Simulation summary

| Crystal | Symmetry | Case | Functional | Remark | Result | experimental value |
|---|---|---|---|---|---|---|
| delafossite CuFeO$_2$ | R-3m, no. 166 | - | PBE0 | - | volume 11.4 Å³/atom | volume 11.41 Å³/atom (diffraction) |
| monoclinic Ba$_2$BiSbO$_6$ | - | Pb-on-Bi substitution, in the growth environment that most promotes this defect | r2SCAN with HSE06 band edges | - | E$_f$(q = +1, E$_F$ = E$_{VBM}$) -0.96 eV; E$_f$(q = 0, E$_F$ = E$_{VBM}$) 0.13 eV; E$_f$(q = -1, E$_F$ = E$_{VBM}$) 0.98 eV | - |
| CaLa2Pt4Ge3 | P-4m2 | - | DFT-r2SCAN | - | B/G 7.07; transverse wave speed c$_T$ 1.19 km s⁻¹; Debye velocity 1.36 km s⁻¹; θ$_{Debye}$ 147 K | - |
| MgGeP$_2$(001) [I-42d]/AlInP$_2$(001) [P-4m2] [zincblende (100)] junction, coincidence cell 2 | - | - | r2SCAN+rVV10 with dielectric-dependent hybrid r2SCAN band edges | not checked against measurements | conduction band discontinuity ΔE$_c$ (positive if higher in MgGeP$_2$) -0.11 eV | - |
| Mn2Co2NiRhAl2 | P-4m2 | - | r2SCAN + SOC | - | orbital moment of Mn for c-axis magnetisation 0.017 μB; m$_{orb}$(Mn) for M ∥ a 0.017 μB | - |
| Fd-3m Gd2Ti2O7(100) on Fm-3m SrO(100) | - | - | r2SCAN+rVV10 | - | work of separation W$_{sep}$ 1.09 J m⁻²; interface dipole 1.79 eV | - |
| Ba$_3$Ti$_2$VO$_8$ | P-3m1, no. 164 | - | r2SCAN + SOC | - | anisotropy constant K 0.0037 MJ/m³; E$_{MAE}$ 0.0050 meV per magnetic atom | - |
| strontium vanadate fluorapatite (Sr$_5$V$_3$O$_{12}$F) | - | H interstitial defect | r2SCAN with HSE06 band edges | further charges may be stable | (+1/-1) defect level above the top of the valence band 4.15 eV; (+1/-1) defect level below the bottom of the conduction band 1.52 eV | - |
| Fr$_3$MnO$_4$ | Imm2, no. 44 | - | r2SCAN + SOC | - | anisotropy constant K 0.015 MJ/m³; E$_{MAE}$ 0.018 meV per magnetic atom | - |
| Mn$_3$VSe$_4$ | Cmm2, no. 35 | - | r2SCAN+rVV10 | - | closest V–Se contact distance 2.47 angstrom; closest Mn–Se contact distance 2.49 angstrom | - |
| Ba$_3$LuPd$_2$O$_9$ | P6$_3$/mmc, no. 194 | - | DFT-HSE06 | - | theoretical E$_g$ 0.11 eV | - |
| a-Al$_{0.9}$Si$_{0.1}$O$_{1.55}$ on MoS$_2$ monolayer | - | - | DFT-r2SCAN | a learned potential made the glass; this method failed its lab check | ρ (insulator) 2.859 g/cc; electronic contribution to the insulator's dielectric constant 2.587 | - |
| Mg2PtAu | P4/mmm | - | DFT-r2SCAN | - | platinum electric field gradient (V$_{zz}$) -12.7 ×10²¹ V/m²; Pt quadrupolar asymmetry parameter η$_Q$ 0.00 | - |
| NpAuGa | P6$_3$/mmc, no. 194 | 197Au Mössbauer parameters | DFT-r2SCAN | - | nuclear quadrupole splitting of Au 3.50 mm/s; gold electric field gradient (V$_{zz}$) 33.0 ×10²¹ V/m²; Au quadrupolar asymmetry parameter η$_Q$ 0.04 | - |
| monoclinic HfO2 | P21/c | Ba on Hf's site next to C on O's site | DFT-HSE06 | Ba_Hf–C_O(-1) is lower with its parts further apart; Ba_Hf–C_O(-2) is lower with its parts further apart | (-1/-2) defect level above the top of the valence band 3.54 eV; (-1/-2) defect level below the bottom of the conduction band 2.18 eV | - |
| C$_{28}$H$_{20}$Fe$_2$N$_4$O$_{20}$Sr | P-1, no. 2 | - | r2SCAN + SOC | - | orbital moment of Fe with magnetisation in the [1 −0.42 −0.61] direction 0.016 μB; orbital moment of Fe with magnetisation in the [−0.14 1 −0.73] direction 0.016 μB | - |